Computed values

compound; symmetry; case; method; remark; result; expt.
monoclinic silver monoxide; -; biaxial ε_∥ = +0.8%, (001) plane; HSE06@PBE; doubtful: the step to a band edge, which was taken from another method's bands, may not hold here; calculated minimum direct band gap 0.665 eV; -
HfNbO4; P21; -; DFT-PBEsol; -; formation enthalpy -3.08 eV atom⁻¹; -
GaAlN2; P3m1; biaxial ε_∥ = -1%, (0001) plane; HSE06@PBE; -; calculated band gap 3.78 eV; -
PtCu; Pm-3m; -; DFT (LDA); -; "D(E) averaged from about 0.2 eV below to about 0.2 eV above E_F 1.042 states/eV per atom; ⟨v_F⟩ 3.218 10⁵ m/s; total-energy difference E − E_P3m1 6.82 meV per atom"; -
K2GaBO4; F-43m; -; MS2; -; mean atomic volume 13.4 A^3/atom; -
TiCrN2; P3m1; -; DFT-PBE; -; net magnetization 0.55 Bohr magnetons per atom; -
tellurium-I; -; -; PBE+D3(BJ); -; "Hill shear modulus 23.97 GPa; isotropic Young's modulus in the Voigt–Reuss–Hill (VRH) scheme 59.04 GPa; C11 55.12 GPa; C12 12.25 GPa; C13 33.61 GPa; C33 87.35 GPa"; shear modulus 16.7 GPa (A8), Young's modulus 41 GPa, C11 33 GPa, C12 8.45 GPa (single crystal), C13 25.7 GPa (single crystal), C33 71.7 GPa (single crystal)
HfVO4; P21/c; -; DFT-PBEsol; doubtful; "D(E) averaged from about 0.4 eV below to about 0.4 eV above E_F 0.420 states/eV per atom; spin polarization near the Fermi level 95.66 %"; -
Ga2NSb; R3m; -; DFT-PBE; doubtful; ⟨v_F⟩ 5.344 10⁵ m/s; -
aluminium phosphide (AlP); -; 2D sheet; DFT-HSE06; -; IP 5.82 eV; -
CrMnO4; Cmmm; at 5 GPa; rSCAN; -; "D(E) averaged from about 0.2 eV below to about 0.2 eV above E_F 0.205 states/eV per atom; spin polarization near the Fermi level -98.87 %; maximum local spin moment 2.595 Bohr magnetons"; -
zirconium pentatelluride (ZrTe5); Cmcm; uniaxial [100] strain of +3%; DFT (LDA); -; calculated band gap 0.00 eV; unstrained ZrTe5 (orthorhombic Cmcm): band gap 0.01 eV (single crystal, 2 K, magneto-optical transmission)